In the lab, unstrained SrTiO3 (cubic perovskite, Pm-3m) shows a smallest direct gap of 3.77 eV (single crystal, 300 K, spectroscopic ellipsometry). With B3LYP, we obtain for cubic strontium titanate (Pm-3m, #221) (uniaxially strained by -1.5% along [001], zero transverse strain) a theoretical smallest direct gap of 3.927 eV.
Calculations on HfTaFe4 (P63mc) with LAK yield a magnetic moment per atom of 1.32 μB per atom.